Task: estimate the optB86b-vdW result for wurtzite MgO (space group P63mc).
Answer: B_0 115 GPa
Measurements on MgO (NaCl-type cubic, Fm-3m) find a bulk modulus of 160 GPa (powder, 300 K, synchrotron XRD in diamond-anvil cell).

Q: What does EAM (force field) give for Cu3Ag3Al2 (space group Pmm2) (superlattice, 1/1 stacking)?
A: The B_0 is 112 GPa.

Q: What does PET-MAD-S 1.6 (machine-learned potential) give for BaSrHgSn (space group P4/mmm) (1 + 1 superlattice)?
A: The B_0 is 36 GPa.

Q: What does SevenNet-0 (machine-learned potential) give for NiPtGe4 (space group P2/m) (1 + 1 superlattice)?
A: The B_0 is 109 GPa.

Q: What does DFT (PBEsol) give for Pt2B (space group Pnnm)?
A: The B_0 is 254 GPa.

Q: What does DFT (PBEsol) give for Ba2Sr2AgAuO4F2 (space group C2/m) (4 + 4 superlattice)?
A: The B_0 is 47 GPa.

Q: What does DFT (PBEsol) give for Ta3W3Au2 (space group R-3) (superlattice, 2/2 stacking)?
A: The B_0 is 248 GPa.

Task: estimate the PET-OMat-S (machine-learned potential) result for CoRhPt4 (space group Cmmm) (superlattice, 1/1 stacking).
Answer: B_0 211 GPa

Task: estimate the DFT (PBEsol) result for GeS2 (space group I-42d).
Answer: B_0 22 GPa
Measurements on GeS2 (amorphous) find a bulk modulus of 13.5 GPa.

Q: What does PET-MAD-S 1.6 (machine-learned potential) give for Nb2V2Pt (space group P2/m) (superlattice, 1/1 stacking)?
A: The B_0 is 168 GPa.

Task: estimate the PET-MAD-S 1.6 (machine-learned potential) result for MgCdGe2P4 (space group R3m) (superlattice, 1/1 stacking).
Answer: B_0 60 GPa

Task: estimate the MACE-MPA-0 (machine-learned potential) result for TaTiMn4B2 (space group Amm2) (superlattice, 1/1 stacking).
Answer: B_0 219 GPa